formula  symmetry  system  functional  remark  result  lab value
orthorhombic GaTaO₄  Cmmm  N substitutional on O (next to 1 Ga and 2 Ta), 1 out of 16  DD-r2SCANH  -  computed maximum gap around the Fermi energy 3.486 eV; computed HOMO-LUMO gap 3.486 eV; net spin magnetization integrated over the cell 1 μB; largest atomic spin magnetic moment 0.712 μB  undoped GaTaO4 (P2/c): band gap = 4.61 eV (powder, diffuse reflectance)
Mg3Nb6O11  P-3m1  Re substituting for Nb, 1 in 12  DD-r2SCANH  -  computed maximum gap around the Fermi energy 1.229 eV; computed HOMO-LUMO gap 1.229 eV  -
CsGdCdSe3  Cmcm  -  DD-r2SCANH  -  computed maximum gap around the Fermi energy 3.559 eV; computed HOMO-LUMO gap 3.559 eV; largest atomic spin magnetic moment 6.816 μB  band gap = 2.54 eV (single crystal, (001) face)
monoclinic Na₂ScSbTe₄  P2/m  -  HSE06+SOC  -  computed maximum gap around the Fermi energy 1.347 eV; computed HOMO-LUMO gap 1.347 eV  -
monoclinic In₃Al₃P₅Sb  Cm  neutral P-site vacancy (site 1 of 5), cell size N_atoms = 36  HISS  doubtful  computed maximum gap around the Fermi energy 0.566 eV; net spin magnetization integrated over the cell 1 μB  -
monoclinic YScTi₂O₇  C2  N substitutional on O (site 3 of 4), x_N = 7.14%  r2SCAN  -  computed maximum gap around the Fermi energy 2.110 eV; computed HOMO-LUMO gap 1.034 eV  -
NaSnBr3  -  Cl substituting for Br (next to 3 Na and 3 Sn) in a sheet, 1 in 12  HSE06  -  computed maximum gap around the Fermi energy 3.124 eV; computed HOMO-LUMO gap 3.124 eV  -
orthorhombic GaF₃  Cmcm  -  evGW@r2SCAN  -  computed maximum gap around the Fermi energy 11.29 eV; computed HOMO-LUMO gap 11.29 eV  GaF3 (rhombohedral, R-3c): band gap = 9.6 eV
tetragonal CdSnWO₆  P4₂nm  neutral O-site vacancy (4-fold site), cell size N_atoms = 36  HISS  -  computed maximum gap around the Fermi energy 2.852 eV; computed HOMO-LUMO gap 2.852 eV  -
orthorhombic SrCaPb  Pnma  Na substitutional on Ca, x_Na = 12.5%  HSE06  -  computed maximum gap around the Fermi energy 0.395 eV; computed HOMO-LUMO gap 0.000 eV  -
tetragonal CaWO₄  I4₁/a  Sr substitutional on Ca, x_Sr = 25%  r2SCAN  -  computed maximum gap around the Fermi energy 4.570 eV; computed HOMO-LUMO gap 4.570 eV  -
cubic BaCuAs  P2₁3  La substitutional on Ba, 1 out of 16  r2SCAN+rVV10  -  computed maximum gap around the Fermi energy 0.816 eV; computed HOMO-LUMO gap 0.000 eV  -
tetragonal GdVO₄  I4₁/amd  Si substitutional on O, 1 out of 24  HSE06  doubtful  computed maximum gap around the Fermi energy 1.401 eV  -
wolframite-type ScNbO₄  P2/c  Zn substitutional on Nb, 1 out of 4  M05-2X  doubtful  computed maximum gap around the Fermi energy 3.301 eV  ScNbO4 (P2/c): optical gap = 4.8 eV (from a fit with excitons, not a Tauc plot, at room temperature, by diffuse reflectance, on a powder)
rhombohedral KAlC₂O₆  R3̄  N substitutional on O, x_N = 16.7%  PBEsol  doubtful  computed maximum gap around the Fermi energy 2.601 eV  -
HfSn3S4Se4  P1  Te substituting for S (site 1 of 3), 1 in 12  HSE06+D3(BJ)  -  computed maximum gap around the Fermi energy 0.867 eV; computed HOMO-LUMO gap 0.867 eV  -